r2SCAN meta-GGA predicts that lanthanum iron oxide (LaFe₅O₁₂) (space group P-31m, No. 162) has a volume per atom of 10.5 Å3/atom. r2SCAN meta-GGA predicts that barium indium oxide (Ba₃In₂O₆) (space group I4/mmm, No. 139) has a volume per atom of 17.4 Å3/atom. When it is measured, the volume is 17.33 Å³/atom (diffraction). r2SCAN+rVV10 gives rubidium protactinium selenide (RbPaSe₃) (space group P6₃/mmc, No. 194) a volume per atom of 34.3 Å3/atom. r2SCAN meta-GGA predicts that the Mn-Rh-Bi compound MnRh₂Bi (space group Fm-3m, No. 225) has a volume per atom of 16.6 Å3/atom. r2SCAN meta-GGA predicts that rhodium ruthenium technetium oxide (RhRuTcO₆) (space group P4₂nm, No. 102) has a volume per atom of 10.6 Å3/atom. r2SCAN+rVV10 gives Cs2Ni3Se4 (space group Fmmm) a volume per atom of 26.0 Å3/atom. r2SCAN meta-GGA predicts that scandium uranium oxide (Sc₆UO₁₂) (space group R-3, No. 148) has a volume per atom of 11.9 Å3/atom. GGA-PBE predicts that ThCo4P3 (space group P4/mmm) has a volume per atom of 13.9 Å3/atom.